Calculated properties

Task: estimate the HSE result for BaO2 in Cmce.
Answer: theoretical widest DOS gap near the Fermi level EF 4.417 eV and theoretical HOMO-LUMO energy gap ΔEHL 4.417 eV

Task: estimate the HSE result for Ni substituting for Co in TaMnCoGa in F-43m (1 in 8).
Answer: theoretical widest DOS gap near the Fermi level EF 0.817 eV and theoretical HOMO-LUMO energy gap ΔEHL 0.000 eV

Q: What does optB86b-vdW give for a gallium atom occupying a silver lattice site (site 1 of 2) in Ag3 P1 S4 in Pmn2_1, no. 31 (sublattice concentration 1/12)?
A: The theoretical widest DOS gap near the Fermi level EF is 1.492 eV and the theoretical HOMO-LUMO energy gap ΔEHL is 1.492 eV.
Measurements on undoped Ag3 P1 S4 (Pmn21) find an optical gap of 2.43 eV (at room temperature, by diffuse reflectance).

Task: estimate the HSE result for BaZrGeO5 in C2/c.
Answer: theoretical widest DOS gap near the Fermi level EF 5.343 eV and theoretical HOMO-LUMO energy gap ΔEHL 5.343 eV

Q: What does HSE give for Cl2 K1 Tl1 in R-3m, no. 166?
A: The theoretical widest DOS gap near the Fermi level EF is 4.681 eV and the theoretical HOMO-LUMO energy gap ΔEHL is 4.681 eV.

Q: What does DFT-LDA give for a neutral Te vacancy (site 5 of 6) in CdZn5Te6 in P3m1 (36-atom cell)?
A: The theoretical widest DOS gap near the Fermi level EF is 0.956 eV and the theoretical HOMO-LUMO energy gap ΔEHL is 0.956 eV.

Task: estimate the HSE result for an arsenic atom occupying a tellurium lattice site (site 3 of 7) in Mo1 Se1 Te7 W3 in P3m1, no. 156 (sublattice concentration 1/21).
Answer: theoretical widest DOS gap near the Fermi level EF 0.218 eV and theoretical HOMO-LUMO energy gap ΔEHL 0.000 eV

Task: estimate the HSE result for Al1 In6 Sb7 in P1, no. 1.
Answer: theoretical widest DOS gap near the Fermi level EF 0.735 eV and theoretical HOMO-LUMO energy gap ΔEHL 0.735 eV

Task: estimate the r²SCAN+D3(BJ)-ATM+SOC result for Ga8 S4 Se3 Te1 in Pm, no. 6.
Answer: theoretical widest DOS gap near the Fermi level EF 1.294 eV and theoretical HOMO-LUMO energy gap ΔEHL 1.294 eV

Task: estimate the rev-vdW-DF2 result for Bi1 Sb1 Se1 Te2 in Cm, no. 8.
Answer: theoretical widest DOS gap near the Fermi level EF 0.319 eV and theoretical HOMO-LUMO energy gap ΔEHL 0.319 eV

Task: estimate the HSE result for a ruthenium atom occupying a titanium lattice site in lithium niobate-type MgTiO3 (sublattice concentration 1/8) (remark: doubtful).
Answer: theoretical widest DOS gap near the Fermi level EF 1.999 eV
As measured, undoped MgTiO3 (geikielite, R-3) has a band gap of 3.7 eV.

Q: What does HSE give for a neutral selenium-on-sulfur antisite in a sheet of Ga1 In3 S1 Se3 (simulation box of 32 atoms)?
A: The theoretical widest DOS gap near the Fermi level EF is 2.372 eV and the theoretical HOMO-LUMO energy gap ΔEHL is 2.372 eV.

Q: What does PBEsol0 give for Mo3 S3 Se5 W1 in Cm, no. 8?
A: The theoretical widest DOS gap near the Fermi level EF is 2.070 eV and the theoretical HOMO-LUMO energy gap ΔEHL is 2.070 eV.

Q: What does HSE give for the neutral fluorine vacancy (next to 2 Mn) in F2 Mg1 Mn2 O8 P2 in P1, no. 1 (simulation box of 30 atoms)?
A: The theoretical widest DOS gap near the Fermi level EF is 2.207 eV, the theoretical HOMO-LUMO energy gap ΔEHL is 2.207 eV, the net magnetic moment of the simulation cell (spin only) is 17 μB and the largest local spin magnetic moment μ_spin is 4.281 μB.

Task: estimate the HSE result for an iron atom occupying a selenium lattice site in O3 Se1 Sr1 in Pnma, no. 62 (sublattice concentration 1/8).
Answer: theoretical widest DOS gap near the Fermi level EF 2.535 eV, theoretical HOMO-LUMO energy gap ΔEHL 2.535 eV, net magnetic moment of the simulation cell (spin only) 4 μB and largest local spin magnetic moment μ_spin 3.068 μB

Q: What does HSE give for a barium atom occupying a potassium lattice site (10-fold site) in H5 K3 Pd1 in P4/mbm, no. 127 (sublattice concentration 1/12)?
A: The theoretical widest DOS gap near the Fermi level EF is 3.457 eV, the theoretical HOMO-LUMO energy gap ΔEHL is 0.308 eV, the net magnetic moment of the simulation cell (spin only) is 1 μB and the largest local spin magnetic moment μ_spin is 0.042 μB.

Q: What does DD-PBE0 give for a strontium atom occupying a manganese lattice site in cubic CsMnCl3 (sublattice concentration 1/8)?
A: The theoretical widest DOS gap near the Fermi level EF is 5.868 eV, the theoretical HOMO-LUMO energy gap ΔEHL is 5.868 eV, the net magnetic moment of the simulation cell (spin only) is 5 μB and the largest local spin magnetic moment μ_spin is 4.548 μB.

Q: What does evGW0@r²SCAN give for 2H-WTe2?
A: The theoretical widest DOS gap near the Fermi level EF is 1.114 eV and the theoretical HOMO-LUMO energy gap ΔEHL is 1.114 eV.
In experiments on WTe2 (Pmn21), the band gap is 0.07 eV (nanostructure, 1 layer, micro-focus laser ARPES at 30-40 K).

Task: estimate the r²SCAN result for P substituting for Si (site 7 of 7) in Sn3Ge2Si7 in P3m1 (1 in 21).
Answer: theoretical widest DOS gap near the Fermi level EF 0.227 eV and theoretical HOMO-LUMO energy gap ΔEHL 0.000 eV

Task: estimate the MVS result for Y substituting for Ba in Ba2SrTi3O9 in Cm (1 in 4).
Answer: theoretical widest DOS gap near the Fermi level EF 2.708 eV and theoretical HOMO-LUMO energy gap ΔEHL 0.000 eV

Q: What does HSE give for a selenium atom occupying an oxygen lattice site (5-fold site) in orthorhombic perovskite BaPbO3 (sublattice concentration 1/18)?
A: The theoretical widest DOS gap near the Fermi level EF is 0.576 eV and the theoretical HOMO-LUMO energy gap ΔEHL is 0.576 eV.

Task: estimate the DSH result for Hf5 N4 O6 Zr1 in Cm, no. 8.
Answer: theoretical widest DOS gap near the Fermi level EF 5.093 eV and theoretical HOMO-LUMO energy gap ΔEHL 5.093 eV

Task: estimate the r²SCAN result for Pb3Sn3Se2Te4 in Cm.
Answer: theoretical widest DOS gap near the Fermi level EF 0.567 eV and theoretical HOMO-LUMO energy gap ΔEHL 0.567 eV

Task: estimate the r²SCAN result for Al4 As3 In4 Sb5 in Cm, no. 8.
Answer: theoretical widest DOS gap near the Fermi level EF 0.623 eV and theoretical HOMO-LUMO energy gap ΔEHL 0.623 eV